DFT results

Cs2K2AuBi [P-6m2] by r2SCAN+rVV10 -> average volume per atom 40.9 Å³/atom
Na5HoTe4 [Pmmn] by PBE -> average volume per atom 38.3 Å³/atom
Pb3AlF9·H2O [P-1] by r2SCAN+rVV10 -> average volume per atom 12.6 Å³/atom [expt.: volume = 13.00 Å³/atom (diffraction)]
anti-Ruddlesden–Popper Ca₄As₂O [#139] by r²SCAN -> average volume per atom 22.6 Å³/atom
Lu₄PdGa₁₂ [#229] by r²SCAN -> average volume per atom 17.8 Å³/atom
Fe₂VS₄ [#43] by r2SCAN+rVV10 -> average volume per atom 16.5 Å³/atom
MoRhSi [#62], spin-unpolarized by r²SCAN -> average volume per atom 13.9 Å³/atom
hexagonal OsB by r²SCAN -> average volume per atom 10.3 Å³/atom
L10 VIr by PBE -> average volume per atom 13.9 Å³/atom [expt.: volume = 13.79 Å³/atom (diffraction)]
Be4P2O5F8 [C2] by PBE -> average volume per atom 22.8 Å³/atom
Sc₉Pt₄Ge [#194] by r²SCAN -> average volume per atom 19.8 Å³/atom
AcSn₂Br₇ [#4] by r2SCAN+rVV10 -> average volume per atom 31.7 Å³/atom